PET-MAD-S 1.6 (machine-learned potential) gives delafossite silver indium oxide (+1% biaxial strain in the (0001) plane) a volume per atom of 15 Å³ per atom. Measurements on unstrained AgInO2 (R-3m) find a volume of 14.63 Å³/atom (diffraction).